According to vdW-DF-cx, Ta2Se5 in C2/m, #12 has a volume per atom of 22.4 Å³/atom. At the PET-OMAD-S (machine-learned potential) level, a 2D form of PtSnNb2S8 shows a formation energy per atom of -0.64 eV/atom. At the HSE06@PBE level, a 2D form of silver tetrachloroaluminate in C2/m, #12 (2 ML) shows a VBM depth below vacuum of 7.67 eV. Experimentally, Ag3AsO4 (P-43n) has a = 6.132 Å (H2_1, 90 K, diffraction). According to PBE, silver orthoarsenate in P-43n, #218 has an a-axis lattice constant of 6.231 Å. At the PW91 level, the (11-20) surface of Pb3Ge2Si in P3m1 (4.5 Å film) shows a conduction band minimum below the vacuum level of 3.95 eV. At the PBEsol level, the (001) nickel diarsenide surface in C2/c, #15 (13.1 Å thick film) shows a γ_surf of 1.21 J m-2. According to PBE+D3(BJ), WMoSe2Te2 in Pmn21 has a computed bandgap of 0.00 eV. According to rSCAN, Al4GaAs5 in Imm2, #44 has a computed bandgap of 1.78 eV. According to WC, neutral C on the Ge site (3-fold site) in SnSi4C3Ge2 in Cm, #8 (30-atom supercell, elemental reference states) (remark: doubtful: it includes the strain energy of another functional's geometry) has a defect formation energy of -1.58 eV. At the PBE+D3(BJ) level, CdPbI4 in P2/m, #10 shows a mean spacing of neighbouring layers of 6.876 Å. At the r2SCAN+SOC level, a Zr substitutional on W (next to 1 Ge and 9 Si) in W3GeSi5 in Fmm2, #42 (1 of 9 replaced) (remark: doubtful: it includes the strain energy of another functional's geometry) shows an energy of substitution of 0.05 eV. According to HSE06, In5PAs4 in Cm, #8 has a computed largest gap near EF of 0.580 eV and a computed HOMO-LUMO gap of 0.580 eV. As measured, undoped ZrTiO4 (alloy, Pbcn) has a band gap of 3.65 eV (diffuse reflectance at room temperature). According to PBEsol, a neutral Ti vacancy in ZrTiO4 in Pmma (48-atom cell) has a computed largest gap near EF of 1.733 eV and a computed HOMO-LUMO gap of 0.000 eV. At the r²SCAN level, the (010) Pb5S3Se2 surface in Immm, #71 (6.1 Å thick film) shows a conduction band minimum below the vacuum level of 2.71 eV. According to PBEsol, a 2D form of tantalum(IV) sulfide has an a-axis lattice constant of 3.331 Å and a thickness between the outermost atoms of 3.069 Å. At the rSCAN level, La2Be3As4 in P-6m2, #187 shows a formation energy per atom of -0.75 eV/atom.